Calculated properties

Within DFT-PBE, IrV<sub>3</sub>O<sub>6</sub> (R3m) (-3% isotropic strain within the (0001) plane) is found to have an out-of-plane strain ε<sub>⊥</sub> for the (0001) orientation of 7.148 %.

Within revTPSS, pyrite-type CoTe<sub>2</sub> is found to have a N(E) within ~0.4 eV of E<sub>F</sub> of 0.668 states/eV per atom.

Ti<sub>6</sub>FeTeS (P-6) was studied in PET-OMat-S (machine-learned potential), where its G<sub>VRH</sub> equals 54.02 GPa, its Young's modulus E in the Hill approximation equals 142.1 GPa, its elastic modulus C<sub>11</sub> equals 196.6 GPa, its elastic modulus C<sub>12</sub> equals 103.3 GPa, its elastic modulus C<sub>13</sub> equals 91.29 GPa and its elastic modulus C<sub>33</sub> equals 188.0 GPa.

Measurements on BN (hexagonal (h-BN), P63/mmc) find a smallest direct gap of 6.4 eV (film, 300 K, photocurrent spectroscopy). BN (P-6m2) (-1% uniaxial strain along [11-20]) was studied in rev-vdW-DF2, where its calculated min. direct gap equals 4.438 eV.

Within MACE-MPA-0+D3(BJ) (machine-learned potential), ordered Zr<sub>0.5</sub>Hf<sub>0.5</sub>O<sub>2</sub> (Pnc2) is found to have a formation enthalpy of -3.66 eV per atom.

A two-dimensional structure of ScInSe<sub>3</sub> was studied in DFT-r2SCAN, where its calculated energy gap equals 0.57 eV.

ordered Ge<sub>0.5</sub>Si<sub>0.5</sub>O<sub>2</sub> (C222<sub>1</sub>) (+1% [001] uniaxial strain) was studied in HSE06@PBE, where its calculated min. direct gap equals 6.322 eV.

Within DFT (LDA), ZrNbN<sub>2</sub> (P3m1) is found to have a unit-cell edge length a of 3.283 Å, a lattice parameter c of 5.857 Å, a ρ of 6.443 g/cc, an average nearest-neighbor distance ⟨d<sub>NN</sub>⟩ of 2.024 Å, a shortest N–X distance (X in the first shell) of 1.978 Å and a longest center-to-vertex distance in the N coordination polyhedron of 2.118 Å.

ordered Mg<sub>0.25</sub>Cd<sub>0.5</sub>Zn<sub>0.25</sub>S (P3m1) (-0.8% [11-20] uniaxial strain) was studied in HSE06@PBE, where its calculated energy gap equals 2.40 eV.

Experimentally, Si2CN4 (Aea2) has a = 5.44, b = 13.58, c = 4.81 Å (powder, diffraction, on the paper's own axes). Si<sub>2</sub>CN<sub>4</sub> (Aea2) (-2.4% isotropic strain within the (001) plane) was studied in DFT-PBEsol, where its unit-cell edge length a equals 5.371 Å, its length of lattice vector b equals 13.64 Å, its lattice parameter c equals 4.882 Å, its ρ equals 2.306 g/cc, its average nearest-neighbor distance ⟨d<sub>NN</sub>⟩ equals 1.488 Å and its shortest Si–X distance (X in the first shell) equals 1.680 Å.

TiWCN (R3m) was studied in PET-MAD-S 1.6 (machine-learned potential), where its elastic modulus C<sub>44</sub> equals 170.8 GPa, its Poisson's ratio (Hill) equals 0.277, its polycrystalline longitudinal elastic wave velocity v<sub>l</sub> equals 6.479 km s⁻¹, its transverse sound velocity v<sub>t</sub> of the polycrystalline aggregate equals 3.597 km s⁻¹ and its Debye temperature from elastic constants equals 552.1 K.

Within rVV10, SnCdSSe (Pmc2<sub>1</sub>) (with the lattice vectors of SnGeSSe) is found to have a N(E) within ~0.4 eV of E<sub>F</sub> of 0.178 states/eV per atom and a Γ-point frequency of the computational cell's topmost phonon branch of 251.3 cm⁻¹.

Within DFT-PBEsol, Ta<sub>2</sub>S<sub>5</sub> (C2/m) is found to have a unit-cell edge length a of 15.11 Å, a length of lattice vector b of 4.661 Å, a lattice parameter c of 4.965 Å, a ρ of 4.961 g/cc, an average nearest-neighbor distance ⟨d<sub>NN</sub>⟩ of 2.276 Å and a cell angle beta (conventional cell) of 91.33 degrees.

beta-Li2SO4 (P21/c) was studied in DFT-r2SCAN, where its shortest S–X distance (X in the first shell) equals 1.478 Å and its longest center-to-vertex distance in the S coordination polyhedron equals 1.483 Å.

As measured, Mn2AlB2 (Cmmm) has a = 2.92, b = 11.08, c = 2.89 Å (diffraction, on the paper's own axes). Mn2AlB2 MAB phase (Cmmm) (-0.8% uniaxial strain along [100]) was studied in DFT-PBE, where its unit-cell edge length a equals 2.868 Å, its length of lattice vector b equals 11.12 Å, its lattice parameter c equals 2.835 Å, its ρ equals 5.818 g/cc, its average nearest-neighbor distance ⟨d<sub>NN</sub>⟩ equals 2.003 Å and its shortest B–X distance (X in the first shell) equals 1.740 Å.

Within PBE+D3(BJ), In2PI (P3m1) (-0.8% biaxial strain in the (0001) plane) is found to have an out-of-plane strain ε<sub>⊥</sub> for the (0001) orientation of 0.501 %.

ordered Zr<sub>0.4</sub>Ti<sub>0.6</sub>N (R-3m) (-0.5% isotropic strain within the (0001) plane) was studied in PW91, where its N(E) within ~0.2 eV of E<sub>F</sub> equals 0.411 states/eV per atom.

Within DFT-PBEsol, CrNbO<sub>4</sub> (Cmmm) is found to have a unit-cell edge length a of 6.449 Å, a length of lattice vector b of 6.548 Å, a lattice parameter c of 3.022 Å, a ρ of 5.437 g/cc and an average nearest-neighbor distance ⟨d<sub>NN</sub>⟩ of 1.967 Å.

ScGa2P2As (P-6m2) was studied in DFT (LDA) (remark: doubtful: it includes the strain energy of another functional's geometry), where its formation enthalpy equals -0.21 eV per atom.

Within revPBE, GeTiO<sub>4</sub> (Cmmm) is found to have a formation enthalpy of -2.22 eV per atom.

Within DFT-r2SCAN, ordered SrZr<sub>0.5</sub>Ti<sub>0.5</sub>O<sub>3</sub> (P4/mmm) is found to have a calculated min. direct gap of 2.505 eV.

MnVN<sub>2</sub>Br<sub>2</sub> (P-6m2) ((0001) biaxial strain, ε<sub>∥</sub> = +1.5%, ε<sub>⊥</sub> = 0) was studied in rev-vdW-DF2, where its average nearest-neighbor distance ⟨d<sub>NN</sub>⟩ equals 2.133 Å, its shortest Br–X distance (X in the first shell) equals 2.617 Å and its longest center-to-vertex distance in the Br coordination polyhedron equals 2.617 Å.

Within DFT-r2SCAN, ordered In<sub>0.5</sub>Al<sub>0.5</sub>Sb (P-4m2) (under 4 GPa pressure) is found to have a lowest zone-center optical phonon frequency (negative if imaginary) of 44.83 cm⁻¹.

PbTi3O4H6 (Fm-3m) (at 12 GPa) was studied in DFT (LDA), where its average volume per atom equals 8.3 Å^3/atom.